{"formula": "1.5-micrometre layer of GaP containing 5 × 10¹⁵ dopant atoms per cubic centimetre", "xc": "GGA-PBEsol", "energy relative to the constituent binaries [meV atom⁻¹]": 0.0}
{"formula": "CdSb₂O₆ (0001)", "sg": "P3̄1c", "xc": "r2SCAN+rVV10", "remark": "may be polar", "surface energy per unit area [J/m2]": 2.5}
{"formula": "InScCsF₇", "sg": "Pmma", "xc": "r²SCAN", "enthalpy of formation [eV per atom]": -3.5}
{"formula": "AcNaTe₂", "sg": "Fm3̄m", "xc": "r2SCAN+rVV10", "calculated energy band gap [eV]": 1.0}
{"formula": "NbScN₂ (101̄4)", "sg": "R3̄m", "xc": "GGA-PBE", "work function φ [eV]": 2.7}
{"formula": "Hf₅Ge₃Si", "sg": "P6₃/mcm", "case": "pair: Ge Si", "xc": "a learned potential", "ML-potential energy change for the most favourable interchange of two atoms (ML-relaxed cells, not DFT-relaxed) [eV]": 0.14, "lowest alternative site-ordering energy with the crystal as zero, by MLIP on cells optimised with the MLIP and not DFT (smallest cells, or any cell when clearly below zero) [meV atom⁻¹]": 8}
{"formula": "H-form Si-substituted ATS-type AlPO₄", "xc": "r2SCAN-D4 geometry with tabulated atomic radii", "limiting pore aperture [Å]": 5.9}
{"formula": "Ba2YO3F", "sg": "P4/nmm", "xc": "r²SCAN", "net magnetization [μB per atom]": 0.0}
{"formula": "Zn₂P₂O₇", "sg": "Pmn2₁", "xc": "r²SCAN", "volume per atom [Å^3/atom]": 16, "measured": "Zn2P2O7 (C2/c): volume 10.96 Å³/atom (diffraction)"}
{"formula": "SnMoTa₂", "sg": "Fm3̄m", "xc": "r2SCAN+rVV10", "volume per atom [Å^3/atom]": 18}
{"formula": "⅔ CN + ⅓ P on the C face of 3C-SiC(111) at −1% strain", "xc": "VASP (PBE)", "grafting energy [eV per site]": 0.456, "ionisation potential Ip [eV]": 9.94, "EA [eV]": 8.66}
{"formula": "ZnO doped to 10^20 cm⁻³ with lithium, grown at 1300 °C in 10^−0.3 bar of hydrogen with the anion chemical potential a fraction 1 of the way from the anion-poor to the anion-rich limit, and subsequently annealed at 430 °C", "xc": "HSE (33% exact exchange) with charged-cell correction", "remark": "hydrogen from H2 or its compound with the anion, whichever gives it the lower chemical potential", "acceptor transition level relative to the VBM [eV]": 0.499}
{"formula": "ScLaSe₃ (001)", "sg": "Pnma", "xc": "r2SCAN+rVV10", "surface energy per unit area [J/m2]": 0.8}
{"formula": "Cd₂Rb₂O₃ (102̄)", "sg": "P2₁/c", "xc": "r2SCAN+rVV10", "surface energy per unit area [J/m2]": 0.6}
{"formula": "ThAcB₂C₂", "sg": "C2/m", "xc": "r²SCAN", "volume per atom [Å^3/atom]": 17}
{"formula": "Tl knocked out of GaAs at −0.95% strain", "xc": "PBEsol Born-Oppenheimer dynamics with relativistic knock-on kinematics", "incident-electron energy threshold for knock-on damage [keV]": 527}
{"formula": "Rh3Pb2S2", "sg": "R-3m", "case": "(0001) surface, another cut", "xc": "GGA-PBE", "surface energy per unit area [J/m2]": 0.4}
{"formula": "AgPd₂Na₂", "sg": "Immm", "xc": "r²SCAN", "crystallographic density Dx [g/cm³]": 5.84, "cohesive energy [eV per atom]": 2.68, "electronic density of states at the Fermi level N(EF) [per eV per atom]": 0.28}
{"formula": "YAlO3", "sg": "Imma", "xc": "r²SCAN", "crystallographic density Dx [g/cm³]": 5.38, "ΔE vs. competing phases [meV atom⁻¹]": 25, "cohesive energy [eV per atom]": 6.86, "measured": "YAlO3 (perovskite, Pnma): density 5.37 g/cm³ (single crystal)"}
{"formula": "CdP₂H₆Br₂", "sg": "C2/m", "xc": "r2SCAN+rVV10", "ΔE vs. competing phases [meV atom⁻¹]": -22}
{"formula": "IrMnCa₂Si₂", "sg": "P4/nmm", "xc": "r²SCAN", "maximum on-site magnetic moment [μB]": 3.70, "Js [T]": 0.00, "absolute DOS spin polarization at EF [%]": 0.0, "energy change from FM to the most stable non-FM ordering [meV per magnetic atom]": -283}
{"formula": "CdTlCl₃", "sg": "Pnma", "xc": "r2SCAN+rVV10", "crystallographic density Dx [g/cm³]": 5.46, "ΔE vs. competing phases [meV atom⁻¹]": -30, "cohesive energy [eV per atom]": 2.90, "measured": "CdTlCl3 (phase not stated): density 5.31 g/cm³"}
{"formula": "NaPb3", "sg": "Pm-3m", "case": "(110) surface", "xc": "r2SCAN+rVV10", "surface energy per unit area [J/m2]": 0.5}
{"formula": "ordered Cs₀.₅Li₀.₅Br", "sg": "P4/nmm", "xc": "r2SCAN+rVV10", "enthalpy of formation [eV per atom]": -1.9}
{"formula": "La₈NaH₈S₆ (0001)", "sg": "R3m", "xc": "r²SCAN", "surface energy per unit area [J/m2]": 0.5}
{"formula": "ottemannite Sn₂S₃", "sg": "Pnma", "xc": "r2SCAN+rVV10", "enthalpy of formation [eV per atom]": -0.5, "measured": "formation enthalpy -0.546 eV/atom (298 K)"}
{"formula": "YCs₃As₂O₆", "sg": "P3̄m1", "xc": "r²SCAN", "enthalpy of formation [eV per atom]": -2.2}
{"formula": "MgB₂H₂F₆", "sg": "R3̄", "xc": "r2SCAN+U, scaled to measurement", "Mn²⁺ emission energy (r2SCAN+U) [eV]": 2.20}
{"formula": "YLi₂SiN₃", "sg": "C2/m", "xc": "r²SCAN", "enthalpy of formation [eV per atom]": -1.2}
{"formula": "Si: the Si(001) surface with 1 C, 2 Cl and 1 Si added, structure c1d6f5", "xc": "r²SCAN", "energy relative to the starting structure [eV]": -0.42}
{"formula": "Bi2SiO5", "sg": "Cmc21", "xc": "r²SCAN", "clamped-ion permittivity ε∞ computed with the r2SCAN functional": 4.55}
{"formula": "Pt₃B", "sg": "Cmcm", "case": "spin polarization neglected", "xc": "r2SCAN+rVV10", "volume per atom [Å^3/atom]": 13}